PET-OMATPES (a learned potential that was trained on r²SCAN), at its own relaxed structure and not DFT's gives SrO2H2 (No. 62) a cell volume per atom of 12 Å³/atom.
PBE+U predicts that wolframite-type WFeO4 has a heat of formation of -2.0 eV per atom. Measurements on it find a formation enthalpy of -276 kcal/mol (298 K).
revPBE+D3 predicts that RhSi (P21/c) has a cell volume per atom of 13 Å³/atom. Experiment gives RhSi (P21/c) a volume of 13.04 Å³/atom (diffraction).
PBE0 predicts that rock-salt RbF has a computed smallest direct band-gap energy Eg,dir of 8.41 eV. In the lab, it shows a band gap of 10.4 eV.
PBE predicts that orthorhombic ZnSb (Pbca) has a cell parameter a of 6.284 Å, a lattice constant b of 7.815 Å and a c lattice constant of 8.214 Å. When it is measured, a = 6.205, b = 7.746, c = 8.103 Å (orthorhombic ZnSb, 300 K, powder XRD, on the paper's own axes).
r²SCAN+rVV10 predicts that CoPS3 (C2/m) has an energy of cohesion of 3.93 eV per atom.
rVV10 predicts that Co2B (I4/mcm) has a Co spin moment of 1.04 μB. Experimentally, Co2B (I4/mcm) has an ordered moment of 0.764 μB (for Co, saturation magnetization).
vdW-DF-cx gives Ba2B10O17 (P-1) a computed smallest direct band-gap energy Eg,dir of 5.85 eV.
r²SCAN+rVV10 predicts that monoclinic W2LuKO8 (remark: without LO-TO splitting) has a top zone-centre optical mode of 943 1/cm.
BEEF-vdW gives Bi2O2Se (No. 139) a cell parameter a of 3.954 Å and a c lattice constant of 12.522 Å. When it is measured, a = 3.88, c = 12.16 Å (tetragonal layered).
SCAN gives Ba6SbB3S12 (P21/c) a heat of formation of -1.6 eV per atom.
vdW-DF2 predicts that barium zirconium sulfide (Ba2ZrS4) (No. 139) has a cell parameter a of 5.075 Å and a c lattice constant of 16.171 Å. Experimentally, Ba2ZrS4 (I4/mmm) has a = 4.854, c = 15.911 Å (single crystal, 100 K, single-crystal X-ray diffraction).